DFT results

Calculations on SnGe2SiO8 [Imm2] with rigid-ion Morse (force field) yield a V/N of 9.7 Å^3/atom.
Calculations on Ga5AlP6 [C222] with PET-OMat-S (machine-learned potential) yield a V/N of 20.9 Å^3/atom.
With DFT-r2SCAN, we obtain for Sr2NbZrO6 [P4/mmm] a V/N of 13.7 Å^3/atom.
Experimentally, TiO (C2/m) has a volume of 10.80 Å³/atom (diffraction). Calculations on alpha-TiO [C2/m] with MACE-MPA-0 (machine-learned potential) yield a V/N of 10.8 Å^3/atom.
With SevenNet-l3i5 (machine-learned potential), we obtain for Au7Cu3 [C2] (ε_biax = -3% in the (100) plane) a V/N of 16.2 Å^3/atom.
Calculations on SrS2 [I4/mmm] with DFT-PBEsol yield a V/N of 25.4 Å^3/atom.
Measurements on unstrained ZrN (Fm-3m) find a volume of 11.99 Å³/atom (diffraction). With DFT (LDA), we obtain for rock-salt ZrN (ε_biax = -1% in the (001) plane) a V/N of 11.4 Å^3/atom.
In experiments on unstrained ZrAl3 (I4/mmm), the volume is 17.28 Å³/atom (diffraction). Calculations on D023 ZrAl3 [I4/mmm] (ε_biax = +2% in the (001) plane) with SevenNet-l3i5 (machine-learned potential) yield a V/N of 17.8 Å^3/atom.
With DFT-PBEsol, we obtain for AuIn2Sn2Sb [R3m] a V/N of 26.9 Å^3/atom.
With optB88-vdW, we obtain for SrSn2Sb2 [P-3m1] a V/N of 35.8 Å^3/atom.
In experiments on unstrained GaAs (F-43m), the volume is 22.59 Å³/atom (diffraction). With DFT-r2SCAN, we obtain for 2H-GaAs (+0.75% [0001] uniaxial strain) a V/N of 23.0 Å^3/atom.
With DFT-PBE, we obtain for LuInO3 [C2/m] a V/N of 13.7 Å^3/atom.
In the lab, unstrained FeB (Pnma) shows a volume of 8.23 Å³/atom (300 K, diffraction). With MACE-MPA-0 (machine-learned potential), we obtain for FeB [Pnma] (ε_biax = -1.5% in the (001) plane) a V/N of 7.7 Å^3/atom.
Experimentally, AlN (P63mc) has a volume of 10.43 Å³/atom (diffraction). With vdW-DF-C09, we obtain for AlN [F-43m] a V/N of 10.6 Å^3/atom.
Calculations on PbHgSSe [P3m1] with MACE-MPA-0 (machine-learned potential) yield a V/N of 33.2 Å^3/atom.
With DFT-r2SCAN, we obtain for InAl2As2P [P3m1] a V/N of 23.8 Å^3/atom.
With MACE-MPA-0 (machine-learned potential), we obtain for MnMgSe2 [R3m] (remark: not the ground state) a V/N of 26.8 Å^3/atom.
With DFT-r2SCAN, we obtain for ZrPdTe2S2 [P2/m] a V/N of 24.2 Å^3/atom.
With DFT-PBEsol, we obtain for CrTiCN [R3m] (ε_biax = -2% in the (0001) plane) a V/N of 8.7 Å^3/atom.
As measured, unstrained ZnCr2S4 (Fd-3m) has a volume of 17.78 Å³/atom (diffraction). With PET-OMat-S (machine-learned potential), we obtain for spinel ZnCr2S4 [Fd-3m] (-0.5% uniaxial strain along [001]) a V/N of 18.0 Å^3/atom.
Calculations on HfTiSi2 [Cmmm] with DFT-PBE yield a V/N of 16.3 Å^3/atom.
Calculations on ZrVC2 [P4/mmm] (ε_biax = -1.5% in the (001) plane) with DFT-r2SCAN yield a V/N of 10.8 Å^3/atom.
In the lab, unstrained NbCo2 (Fd-3m) shows a volume of 12.95 Å³/atom (diffraction). With DFT-PBE, we obtain for C15 NbCo2 (ε_biax = +1.5% in the (001) plane) a V/N of 12.8 Å^3/atom.
Calculations on Ti3VO8 [C222] (-2% [100] uniaxial strain) with DFT-PBEsol yield a V/N of 11.2 Å^3/atom.
Calculations on B4AsSb3 [Amm2] with DFT-PBEsol yield a V/N of 16.7 Å^3/atom.
With DFT-PBE, we obtain for WCoSi [Pnma] a V/N of 12.6 Å^3/atom.
Calculations on MgCdSe2 [R3m] (ε_biax = -1% in the (10-10) plane) with PET-MAD-S 1.6 (machine-learned potential) yield a V/N of 27.3 Å^3/atom.
Calculations on WTi3O8 [C222] with DFT-PBE yield a V/N of 12.1 Å^3/atom.
With MACE-MPA-0 (machine-learned potential), we obtain for Y6GaAlN8 [P3m1] a V/N of 16.0 Å^3/atom.
With DFT-PBEsol, we obtain for Cd2SSe [I212121] a V/N of 26.5 Å^3/atom.
With LAK, we obtain for TaWC2 [Pmm2] a V/N of 11.2 Å^3/atom.
With MACE-MPA-0 (machine-learned potential), we obtain for SrCaPbTiO6 [I-4] (ε_biax = -1.5% in the (001) plane) a V/N of 13.1 Å^3/atom.